{"formula": "Ca₂HfTiO₆", "sg": "Pc", "xc": "r²SCAN", "volume [Å^3/atom]": 12}
{"formula": "SnB₂O₄", "sg": "R3̄", "xc": "r²SCAN", "volume [Å^3/atom]": 14}
{"formula": "KLiMgTe₂", "sg": "P2₁/c", "xc": "r²SCAN", "volume [Å^3/atom]": 32}
{"formula": "pyrite-type PbO₂", "sg": "Pa3̄", "lab value": "PbO2 (P42/mnm): volume = 13.88 Å³/atom (diffraction)", "xc": "r²SCAN", "volume [Å^3/atom]": 13}